Calculated properties

| crystal | symmetry | case | functional | remark | result | expt. |
|---|---|---|---|---|---|---|
| CaScSb$_{2}$ (calcium scandium antimonide) | I4/mmm, #139 | - | rMS-RPBEl | - | near-Fermi-level density of states (DOS, window half-width ≈ 0.2 eV) 0.721 states/eV per atom | - |
| Zr3VCN3 | P4/mmm | - | r2SCAN | not the ground state | near-Fermi-level density of states (DOS, window half-width ≈ 0.2 eV) 0.339 states/eV per atom; spin polarization near E$_{F}$ 37.86 %; largest on-site spin moment 1.713 μ_B | - |
| La$_{2}$Mg$_{2}$Sb$_{2}$P | I4/mmm, #139 | - | r²SCAN+D3(BJ)-ATM | - | near-Fermi-level density of states (DOS, window half-width ≈ 0.2 eV) 0.341 states/eV per atom | - |
| ZrTiSi (zirconium titanium silicide) | I4/mmm, #139 | - | PBEsol | - | near-Fermi-level density of states (DOS, window half-width ≈ 0.2 eV) 0.873 states/eV per atom; modulus of rigidity (Hill average) 70.25 GPa; polycrystalline Young's modulus (Hill) 180.8 GPa; second-order elastic constant C$_{11}$ 188.4 GPa; second-order elastic constant C$_{12}$ 141.4 GPa; second-order elastic constant C$_{13}$ 78.24 GPa | - |
| Ca-Ni-Co compound Ca$_{4}$NiCo$_{3}$ | Pmm2, #25 | - | r2SCAN | - | near-Fermi-level density of states (DOS, window half-width ≈ 0.2 eV) 0.703 states/eV per atom; spin polarization near E$_{F}$ -38.81 %; largest on-site spin moment 1.564 μ_B | - |
| PtPd5As | P4/mmm | -0.75% biaxial strain in the (001) plane | PBEsol | - | near-Fermi-level density of states (DOS, window half-width ≈ 0.2 eV) 0.704 states/eV per atom; elastic strain energy 1.305 meV per atom; direction-averaged in-plane stress σ$_{ip}$ (positive for tension) -1.742 GPa | - |
| NaFeHfTe$_{4}$ (sodium iron hafnium telluride) | Cm, #8 | - | r2SCAN | doubtful | near-Fermi-level density of states (DOS, window half-width ≈ 0.2 eV) 0.331 states/eV per atom; spin polarization near E$_{F}$ 45.89 %; largest on-site spin moment 3.064 μ_B | - |
| rocksalt HgO | Fm$\bar{3}$m, #225 | I4/mmm starting geometry | HSE06 | - | near-Fermi-level density of states (DOS, window half-width ≈ 0.2 eV) 0.273 states/eV per atom; average band velocity magnitude at E$_{F}$ 3.119 10⁵ m/s; energy relative to the rock-salt phase 0.00 meV per atom | - |
| Fe$_{3}$Ge (iron germanide) | Pm$\bar{3}$m, #221 | +2% [001] uniaxial strain, lateral dimensions fixed | r2SCAN | - | near-Fermi-level density of states (DOS, window half-width ≈ 0.2 eV) 0.394 states/eV per atom; average band velocity magnitude at E$_{F}$ 5.402 10⁵ m/s; spin polarization near E$_{F}$ 5.28 %; largest on-site spin moment 2.742 μ_B | unstrained Fe3Ge (Pm-3m): ordered moment = 2.2 μB (for Fe, by magnetisation measurements) |
| Hf-Co-Sn compound HfCo$_{6}$Sn | P4/mmm, #123 | - | r2SCAN | - | near-Fermi-level density of states (DOS, window half-width ≈ 0.2 eV) 0.657 states/eV per atom; spin polarization near E$_{F}$ -28.03 %; largest on-site spin moment 1.637 μ_B | - |
| SrSnZnSb$_{2}$ (strontium tin zinc antimonide) | Cmc2$_{1}$, #36 | - | PBEsol | - | near-Fermi-level density of states (DOS, window half-width ≈ 0.2 eV) 0.166 states/eV per atom | - |
| Ta-Ir compound TaIr$_{2}$ | Cmmm, #65 | -4.5% [100] uniaxial strain, lateral dimensions fixed | PBEsol | - | near-Fermi-level density of states (DOS, window half-width ≈ 0.2 eV) 0.487 states/eV per atom; elastic strain energy 52.09 meV per atom; uniaxial tensile stress (negative in compression) -25.42 GPa | - |
| Ir-Co compound Ir$_{3}$Co$_{4}$ | Immm, #71 | - | LDA (VWN) | - | near-Fermi-level density of states (DOS, window half-width ≈ 0.2 eV) 1.364 states/eV per atom; spin polarization near E$_{F}$ -2.50 %; largest on-site spin moment 0.967 μ_B | - |
| VNbFe4 | F-43m | on the lattice of VReFe4 | LDA (VWN) | doubtful | near-Fermi-level density of states (DOS, window half-width ≈ 0.2 eV) 1.500 states/eV per atom; spin polarization near E$_{F}$ -1.35 %; largest on-site spin moment 0.919 μ_B | - |
| InSb (indium antimonide) | P$\bar{6}$m2, #187 | constrained to the InBi lattice | HISS+SOC | - | near-Fermi-level density of states (DOS, window half-width ≈ 0.2 eV) 0.455 states/eV per atom; average band velocity magnitude at E$_{F}$ 11.57 10⁵ m/s | - |
| Ru$_{5}$Si$_{3}$ (ruthenium silicide) | Cmmm, #65 | - | r²SCAN-L | - | near-Fermi-level density of states (DOS, window half-width ≈ 0.2 eV) 0.648 states/eV per atom; spin polarization near E$_{F}$ -40.86 %; largest on-site spin moment 0.814 μ_B | - |